First-principles data

Formula & Space group & Theory & Volume [Å³ per atom] & observed \\
\hline
Ag2CuVO4 & I-4 & r2SCAN+rVV10 & 13.4 & - \\
Ba1 Ni1 P2 & Pmma, No. 51 & r²SCAN & 24.0 & - \\
Ca1 La4 N4 & I4/m, No. 87 & r²SCAN & 20.3 & - \\
alpha-VO(SO4) & P4/n & r2SCAN+U & 11.0 & volume = 11.48 Å³/atom (diffraction) \\
ScNb5C6 & C2/m & GGA-PBEsol & 11.1 & - \\
In1 Nb2 Ti2 & R-3m, No. 166 & r²SCAN & 18.3 & - \\
Cd2 Hg1 S2 Se1 & P3m1, No. 156 & r2SCAN+rVV10 & 26.3 & - \\
Ba2 Bi1 Hg1 O6 & I4/m, No. 87 & r²SCAN & 15.8 & - \\
LaRhSi & P213 & r²SCAN & 21.8 & - \\
MgCd3Te4 & Amm2 & r2SCAN+rVV10 & 34.3 & - \\
Zr2MoTe2 & I4/mmm & optB86b-vdW & 23.4 & - \\
Cu1 Hf1 S3 Tl1 & Pnma, No. 62 & r²SCAN & 21.5 & - \\
C3 N6 Y2 & C2/m, No. 12 & r²SCAN & 12.7 & - \\
Cs1 F3 Mg1 & R-3m, No. 166 & HSE06 & 16.5 & - \\
Ga3 Pt2 & P6$_{3}$/mmc, No. 194 & GGA-PBEsol & 16.9 & Ga3 Pt2 (P-3m1): volume = 15.95 Å³/atom (diffraction) \\
Hf1 O8 Pb1 V2 & P2$_{1}$/c, No. 14 & r2SCAN+U & 12.1 & - \\
ZrMoO2F6 & Amm2 & r2SCAN+U+rVV10 & 12.6 & - \\
Ba3 O7 Ta2 & I4/mmm, No. 139 & r²SCAN & 15.0 & - \\
Ni2 S6 Zr3 & R3c, No. 161 & r2SCAN+rVV10 & 18.2 & - \\
BaFeN2 & C2/c & r²SCAN & 16.3 & - \\
Bi1 O1 Sc2 & P4/nmm, No. 129 & r²SCAN & 18.7 & - \\
Sn3Ge & Pna21 & r²SCAN & 31.9 & - \\
BaFe2O4 & P21/c & r2SCAN+U & 15.8 & BaFe2O4 (Cmc21): volume = 15.40 Å³/atom (diffraction) \\
Co4 Hf1 Yb1 & F-43m, No. 216 & r²SCAN & 14.1 & - \\
BaAgTiTaO6 & F-43m & HSE06 & 12.5 & - \\
As6 Ni17 O32 & P2/m, No. 10 & r2SCAN+U & 10.3 & - \\
La2 O5 S2 Ti2 & I4/mmm, No. 139 & r²SCAN & 16.2 & - \\
Ti3Nb3W2O16 & C2 & r2SCAN+rVV10 & 11.1 & - \\
YPS & Pnma & HSE06 & 19.8 & - \\
S2 Sc4 Si1 & Cmcm, No. 63 & r²SCAN & 19.3 & - \\
In1 Mg2 & P-62m, No. 189 & r²SCAN & 22.6 & - \\
As2 S2 Sn1 & R-3m, No. 166 & r2SCAN+rVV10 & 23.9 & - \\